DFT results

compound & symmetry & system & theory & remark & theoretical bandgap [eV] & experiment \\
\hline
ordered Cd$_{0.5}$Zn$_{0.5}$Se & P3m1 & - & HSE06@PBE & - & 1.64 & Cd0.5Zn0.5Se (alloy, F-43m): band gap = 2.1 eV (experimental value quoted from Adachi's 2009 compilation) \\
ordered W$_{0.5}$Mo$_{0.5}$Te$_{2}$ & - & 2D slab, +0.8% in-plane biaxial strain & HSE06@PBE & doubtful: the k-points may have missed a band edge, or a crossing of bands & 1.44 & - \\
Sn$_{3}$GeSi$_{2}$N$_{8}$ & Pm & -1.6% biaxial strain parallel to (010) & GGA-PBE & - & 1.33 & - \\
Be$_{2}$YN$_{2}$Cl & P$\bar{6}$m2 & (0001)-plane biaxial strain: +1.6%, cell clamped out of plane & GW (G0W0@PBE) & - & 2.63 & - \\
ordered Na$_{0.75}$Rb$_{0.25}$F & Pm$\bar{3}$m & - & DFT-LDA & - & 4.38 & - \\
HfZr$_{2}$TiO$_{8}$ (hafnium zirconium titanium oxide) & Pm & - & HSE & - & 5.01 & - \\
ordered Ge$_{0.5}$Si$_{0.5}$O$_{2}$ & I4$_{1}$md & uniaxial strain ε = +1.5% along [001] & PBE0@PBE & - & 5.58 & - \\
rock-salt CdS & - & relaxed from the rocksalt structure & HSE & - & 1.25 & CdS (P63mc): band gap = 2.42 eV (bulk) \\